Ca2IrB (space group R3m), V_B× center, 28-atom supercell by mBEEF -> average DOS within approximately ±0.4 eV of the Fermi level 0.538 states/eV per atom
Mg9Si5 (space group P63/m), Mo substituting for Mg (11-fold site), 1 in 18 by LDA -> average DOS within approximately ±0.4 eV of the Fermi level 0.294 states/eV per atom
Nb7Au (space group P4/mmm) by PBEsol -> average DOS within approximately ±0.4 eV of the Fermi level 0.880 states/eV per atom
Mg3RhAg2 (space group P4/mmm), Au_Mg center (13-fold site), 1 of 12 replaced by LDA -> average DOS within approximately ±0.4 eV of the Fermi level 0.327 states/eV per atom
Ta2Ru3Pd3 (space group Pmmm), Zn_Pd center (next to 2 Pd, 6 Ru and 4 Ta), 1 of 12 replaced by HSE06 -> average DOS within approximately ±0.4 eV of the Fermi level 0.466 states/eV per atom
NiGa2Al (space group P21/m), Al_Ni× center, 24-atom supercell by r2SCAN-L -> average DOS within approximately ±0.4 eV of the Fermi level 0.316 states/eV per atom
SnGe3Si (space group R3m), Sb_Sn center (site 1 of 2), 1 of 6 replaced by HSEsol -> average DOS within approximately ±0.4 eV of the Fermi level 0.178 states/eV per atom
Ba2CoAgN (space group P4/mmm) by HSE06 -> average DOS within approximately ±0.4 eV of the Fermi level 0.407 states/eV per atom
Ti2Pt9In (space group P4/mmm), V_Pt× center (site 4 of 4), 24-atom supercell by HSE06 -> average DOS within approximately ±0.4 eV of the Fermi level 0.333 states/eV per atom
Fe2B (space group I4/mcm) by r²SCAN -> average DOS within approximately ±0.4 eV of the Fermi level 0.490 states/eV per atom, electron spin polarization in an energy window around EF -33.71 %, maximum local spin moment 2.317 μ_B; vs experiment: ordered moment = 1.9 μB (tetragonal CuAl2-type, for Fe)
delta-WN (space group P-6m2), La_W center, 25% La-doped by WC -> average DOS within approximately ±0.4 eV of the Fermi level 0.350 states/eV per atom
Ti9In3O2 (space group P-3m1) by optB86b-vdW+U -> average DOS within approximately ±0.4 eV of the Fermi level 0.920 states/eV per atom